When In₃P₂Sb (space group Cm, #8) is calculated with MACE-MPA-0 (machine-learned potential), the atomic volume is 29 Å³ per atom.
We ran PET-OMat-S (machine-learned potential) on SrCaPd2Ag2 (space group Imm2) and found that its atomic volume is 22 Å³ per atom.
When AlVO₄ (space group Cmcm, #63) is calculated with MACE-MPA-0 (machine-learned potential), the atomic volume is 11 Å³ per atom.
We ran PET-MAD-S 1.6+D3(BJ) (machine-learned potential) on K₂Cd₃SnP₄ (space group Cm, #8) and found that its atomic volume is 25 Å³ per atom.
When TiMnCu₄Ga₂ (space group P4/mmm, #123) is calculated with PBEsol, the atomic volume is 13 Å³ per atom.
When RhNiGe (space group F-43m, #216) is calculated with PBEsol, the atomic volume is 14 Å³ per atom.
We ran PBEsol on Pd₃CuGa₂ (space group P4/mmm, #123) and found that its atomic volume is 14 Å³ per atom.
In the lab, AgPbAsS3 (P21/c) shows a volume of 22.90 Å³/atom (diffraction). We ran PBEsol on AgPbAsS3 (space group P21/c) and found that its atomic volume is 22 Å³ per atom.
When NbVGe₂Sb₂ (space group P4mm, #99) is calculated with r2SCAN, the atomic volume is 18 Å³ per atom.
We ran r2SCAN on Cr₃Pd (space group Pm-3n, #223) (remark: doubtful: the cells may be in different spin or electronic states, so their differences needn't come from the stated change) and found that its atomic volume is 12 Å³ per atom.
When Mg₃ZrCu₄ (space group R-3m, #166) is calculated with r2SCAN, the atomic volume is 16 Å³ per atom.
When IrGeSe (space group P21) is calculated with PET-OMAD-S (machine-learned potential), the atomic volume is 18 Å³ per atom.
We ran r2SCAN+rVV10 on ZrCoGe (space group Pnma, #62) and found that its atomic volume is 15 Å³ per atom.
When Hf₂ZrRu₉C₃ (space group P-3m1, #164) is calculated with PBEsol, the atomic volume is 13 Å³ per atom.
We ran MS-B86bl on HfTiRu6C (space group F-43m) and found that its atomic volume is 14 Å³ per atom.
When LaIn₂ScO₆ (space group P1, #1) is calculated with PBEsol, the atomic volume is 14 Å³ per atom.